compound; space group; case; experiment; functional; remark; result
CoN4Sc2V; Cmcm; -; -; r2SCAN; -; heat of formation -1.11 eV/atom
Ag11AlF39Fe3Mg11O3; R3; -; -; r2SCAN; -; "energy gain of the lowest magnetic state found (collinear or noncollinear) over the trial's own order 20.3 meV per magnetic atom; stabilisation energy of non-collinear magnetic order at fixed crystal structure 27.1 meV per magnetic atom; angle between the closest noncollinear magnetic moments 120 degrees; energy lowering from the most stable collinear to a non-collinear spin structure 20.3 meV per magnetic atom; stabilisation energy of non-coplanar magnetic order with respect to the lowest-energy planar or collinear order 0.0 meV per magnetic atom; energy gain of the most stable spin configuration, collinear or otherwise, over ferromagnetic alignment 353 meV per magnetic atom"
CuGe12P3Si16; P1; -; -; GW (G0W0 from r²SCAN); -; calculated Eg 0.62 eV
B6Co13Ni10; Fm-3m; -; -; PBEsol; -; "highest magnetic moment on any atom 1.51 Bohr magnetons; Js 0.76 T; magnitude of the spin polarisation P at the Fermi energy 62 %; FM stabilisation energy against the most favourable competing order 28 meV per magnetic atom"
Al2MoSe4; C2/m; -; -; r²SCAN+rVV10; the magnetic order is undecided; net magnetization 0.01 Bohr magnetons per atom
Cu2F7Na2; Imma; -; -; r²SCAN+U; -; "highest magnetic moment on any atom 1.18 Bohr magnetons; Js 0.00 T; FM stabilisation energy against the most favourable competing order -51 meV per magnetic atom"
BaNaP; P6_3/mmc; -; BaNaP (P-62m): volume = 28.37 Å³/atom (diffraction); HSEsol; -; average volume per atom 27.6 Å3/atom
rhombohedral BiFeO3; R3c; transition: Néel; highest magnon energy = 72.5 meV (at 5 K, by inelastic neutron scattering, on co-aligned single crystals); HSE06 fit to orders; -; "T_N^MF (HSE06, energy mapping) 717 K; θCW (HSE06, fit to magnetic configurations) -805 K; HSE06 spin-wave bandwidth from exchange constants fitted to magnetic orderings 75 meV; magnon speed from a fit to HSE06 energies of magnetic configurations 26.2 km s⁻¹"
As4CrCs2Nb; Ccce; -; -; r2SCAN; -; "G 10 GPa; E-modulus 26 GPa"
CuAuCrO5; Pna21; -; -; r²SCAN+U; -; calculated Eg^dir 1.36 eV
Fe21Mg7NO39Zn2; Cm; -; -; HSE06; -; calculated Eg^dir 2.16 eV
Ag6BrF23K6; Cm; -; -; r2SCAN; -; heat of formation -1.86 eV/atom